DFT results

- CrAlH₆ (R3̄, No. 148): LDA calculated E$_{g}$ 1.22 eV
- Ta$_{2}$Mo$_{3}$ (No. 69): r²SCAN density 13.07 g/cc, nearest-neighbor distance averaged over all atoms 2.718 Å, lattice parameter a 3.183 Å, unit-cell edge length b 4.607 Å, unit-cell parameter c 22.51 Å, mean distance between the molybdenum site and the 8 closest atoms 2.756 Å
- cubic SrTiO$_{3}$ (No. 221), +1.12% shear strain between [110] and [001]: HSE06 calculated E$_{g}$ 3.28 eV; vs observed: unstrained SrTiO3 (Pm-3m): band gap = 3.2 eV (powder, photoelectrochemical photocurrent spectrum)
- CuAl$_{5}$ (No. 12): MACE-MPA-0 (machine-learned potential) ΔH$_{f}$ -0.01 eV/atom